Calculated properties

We ran mBEEF on Pb4MgS4Se (space group R3m, no. 160) (remark: doubtful: it includes the strain energy of another functional's geometry) and found that its ΔEf is -0.7 eV atom⁻¹.

We ran LDA on CuN2 (space group R-3m, no. 166) and found that its lowest zone-centre optic mode frequency (negative when imaginary) is 360.1 1/cm.

When CS2 (space group Cmce, no. 64) (at 4 GPa) is calculated with HSE06+D3, the unit-cell edge length a is 5.656 Å, the b lattice parameter is 5.006 Å, the cell parameter along the c axis is 8.675 Å, the ρ is 2.059 g/cm^3, the nearest-neighbor distance averaged over all atoms is 1.538 Å and the min. S–1NN distance is 1.538 Å. In the lab, CS2 (Cmce) shows a = 6.344, b = 5.524, c = 8.997 Å (single crystal, 143 K, single-crystal X-ray diffraction, on the paper's own axes). In the lab, CS2 (Cmce) at ambient pressure shows a density of 1.554 g/cm³.

We ran PBEsol on Pd4Pt4Fe (space group I4/mmm, no. 139) and found that its cell volume per atom is 14 A^3/atom.